DFT results

When Ga4TeSe2S [P3m1, No. 156] is calculated with vdW-DF-cx, the direction-averaged hole mass mh (harmonic mean) is 0.260 m_0.
We ran optB88-vdW on Au3Ag4In5 [P3m1, No. 156] (biaxially strained by +0.5% in the (0001) plane) and found that its density of states within about 0.4 eV of the Fermi energy is 0.338 states/eV per atom.
We ran LDA on anatase-type zirconium oxide (under biaxial strain of -3% in the (110) plane, other dimensions fixed) and found that its electron effective mass is 0.53 m_0.
We ran LDA+U on PbMnTiO4 [I4mm] and found that its magnetization M is 0.45 μB/atom.
When MgZn3Sb2S [P4/mmm, No. 123] is calculated with PBE, the density of states within about 0.2 eV of the Fermi energy is 0.371 states/eV per atom.
We ran MACE-MPA-0 (machine-learned potential) on Ru3Co5Si8 [Cm, No. 8] and found that its formation energy from the elements is -0.52 eV atom⁻¹.
When cubic cesium lead tribromide is calculated with LAK, the computed Eg^dir is 2.429 eV.
We ran PW91 on an ultrathin sheet of Nb2CO2 (ε_biax = -2% in plane) and found that its density of states within about 0.2 eV of the Fermi energy is 0.210 states/eV per atom.
We ran LDA on MnS (manganese monosulfide) [R-3m, No. 166] and found that its largest local spin magnetic moment μ_spin is 4.293 μ_B. Experimentally, MnS (α, Fm-3m) has an ordered moment of 5 μB (for Mn, 4.2 K).
We ran r2SCAN on Ba2SnPbO6 [P4/mmm, No. 123] (remark: doubtful: it includes the strain energy of another functional's geometry) and found that its formation energy from the elements is -2.22 eV atom⁻¹.
When MnFeNi2 [Pmmm] (+2.25% shear strain between [001] and [010]) is calculated with MEAM (force field), the strain energy per atom is 1.431 meV atom⁻¹ and the shearing stress is 1.757 GPa.
We ran PET-OMAD-S (machine-learned potential) on W2MoSi6 [C222, No. 21] (biaxially strained by +1% in the (001) plane) (remark: without LO-TO splitting) and found that its highest Γ-point phonon frequency is 412 1/cm.
When KHgSb [P6_3/mmc, No. 194] is calculated with PET-MAD-S 1.6+D3(BJ) (machine-learned potential), the C44 is 12.83 GPa, the VRH Poisson's ratio is 0.221, the isotropic aggregate VP is 2.870 km/s, the transverse sound velocity vt of the polycrystalline aggregate is 1.717 km/s and the θD^el is 176.3 K.
When TiCu [P-6m2, No. 187] is calculated with PBE, the density of states within about 0.2 eV of the Fermi energy is 0.986 states/eV per atom and the average electron speed at the Fermi level is 3.053 10⁵ m/s.
We ran LDA on Si (elemental silicon) [Pm-3m, No. 221] and found that its C44 is 14.95 GPa and its VRH Poisson's ratio is 0.373. As measured, Si (Fd-3m) has a Poisson's ratio of 0.23 (substrate).
When 2H-gallium(III) arsenide (-2.4% uniaxial strain parallel to [1-100]) is calculated with PBEsol+D3(BJ), the mean atomic volume is 22.2 Å^3/atom. Experimentally, unstrained GaAs (F-43m) has a volume of 22.59 Å³/atom (diffraction).
We ran PET-OMAD-S (machine-learned potential) on ZrTiSi2 [Pmn2_1, No. 31] and found that its modulus of rigidity (Hill average) is 93.03 GPa and its E_VRH is 228.9 GPa.
We ran r2SCAN on calcite-type FeBO3 [R-3c] (+0.8% uniaxial strain along [0001]) (remark: not the ground state) and found that its average strain perpendicular to the loading direction is -0.174 %.
We ran PBE+D3(BJ) on TaReS2Te2 [P-6m2, No. 187] and found that its density of states within about 0.2 eV of the Fermi energy is 0.602 states/eV per atom.
When cubic AlBiO3 is calculated with PBE, the computed Eg^dir is 1.970 eV.
We ran PET-MAD-S 1.6 (machine-learned potential) on Ga2PAs [R3m] (R3m order with 25% unlike pairs) and found that its mean atomic volume is 21.5 Å^3/atom.
When ScZrCo2In [Cmmm, No. 65] is calculated with PET-OMat-S (machine-learned potential), the bulk elastic modulus is 112 GPa.
We ran PBE on CaFeOS [Cmc2_1, No. 36] and found that its formation energy from the elements is -1.64 eV atom⁻¹.
We ran EAM (force field) on FeCo3 [Pm-3m, No. 221] and found that its mean atomic volume is 11.3 Å^3/atom.
We ran r2SCAN on chalcopyrite silver aluminium telluride (remark: without LO-TO splitting) and found that its highest Γ-point phonon frequency is 313 1/cm.
We ran PBE on fluorite-type lutetium dihydride [Fm-3m, No. 225] and found that its C44 is 78.88 GPa, its VRH Poisson's ratio is 0.225, its isotropic aggregate VP is 4.322 km/s, its transverse sound velocity vt of the polycrystalline aggregate is 2.575 km/s and its θD^el is 387.6 K. In experiments on it, the Debye temperature is 361 K.
When Sn2Pb5Si [P3m1, No. 156] is calculated with PBE, the formation energy from the elements is 0.29 eV atom⁻¹.
We ran PBE on Ga6PNAs3Sb [Cm, No. 8] (biaxially strained by -0.5% in the (010) plane) and found that its a is 17.04 Å, its b-axis lattice constant is 3.967 Å, its c is 7.899 Å, its ρ is 5.176 g/cc, its ⟨dNN⟩ is 2.320 Å and its shortest As–X distance (X in the first shell) is 2.410 Å.
When Mo2S3Se [Pmm2, No. 25] (biaxially strained by +2.4% in the (010) plane) is calculated with PBE+D3(BJ), the mean atomic volume is 18.6 Å^3/atom.
We ran PBEsol+D3(BJ) on Mg3Zn5O8 [P3m1, No. 156] (P3m1 ordered phase, 38% dissimilar pairs) and found that its computed Eg^dir is 1.258 eV.
We ran LDA on Nb6CN2 [P-31m] (P-31m order with 67% unlike pairs) (remark: doubtful: it includes the strain energy of another functional's geometry) and found that its relative energy E_rel (reference: P312 ordering) is 15.27 meV atom⁻¹.
We ran r2SCAN on MoRuN2 [P3m1, No. 156] (at a pressure of 20 GPa) and found that its a is 2.826 Å, its c is 11.05 Å, its ρ is 9.777 g/cc, its ⟨dNN⟩ is 2.055 Å, its shortest N–X distance (X in the first shell) is 1.964 Å and its longest N–neighbour distance in the first coordination sphere is 2.243 Å.